First-principles data

When Cu3In4Sn (P4mm) is calculated with DFT (PBEsol) (remark: doubtful), the density of states N(E) averaged over approximately E_F ± 0.2 eV is 0.358 states/eV per atom.
We ran vdW-DF-C09 on Ti2AlC MAX phase (+4.5% equibiaxial strain in (10-10)) and found that its theoretical E_gap is 0.0 eV. In experiments on unstrained Ti2AlC (MAX phase, P63/mmc), the band gap is 0 eV (a metal, no gap).
We ran HISS on AgNi2IO6 (R3) (+1% biaxial strain in the (0001) plane) (remark: not the ground state) and found that its maximum local spin moment is 1.803 Bohr magnetons, its energy difference ΔE with respect to the unstrained lattice is 2.031 meV/atom and its direction-averaged in-plane stress σ_ip (positive for tension) is 2.838 GPa.
We ran r2SCAN-L on cubic Cs2RbRhO6 (Fm-3m) (under biaxial strain of +2% in the (001) plane, other dimensions fixed) and found that its theoretical E_gap is 0.0 eV.
When SrSiS3 (Pm-3m) is calculated with SCAN, the theoretical E_gap is 0.0 eV.
When triclinic C9H9ClN2O2 (P-1) (+0.8% equibiaxial strain in (001)) is calculated with r2SCAN+D3(BJ), the V/N is 10 Å^3/atom. In the lab, unstrained C9H9ClN2O2 (P-1) shows a volume of 10.20 Å³/atom (298 K, diffraction).
When wolframite-type ScTaO4 (P2/c) is calculated with hybrid DFT (HSE06), the theoretical E_gap is 5.8 eV.
We ran SevenNet-l3i5 (machine-learned potential) on tetragonal Fe5B2Ga (I4/mcm) and found that its polycrystalline shear modulus in the Voigt-Reuss-Hill approximation is 62.71 GPa, its polycrystalline Young's modulus (Hill) is 164.4 GPa, its elastic stiffness coefficient c11 is 217.1 GPa, its elastic stiffness coefficient c12 is 111.5 GPa, its elastic stiffness coefficient c13 is 111.1 GPa and its elastic stiffness coefficient c33 is 199.9 GPa.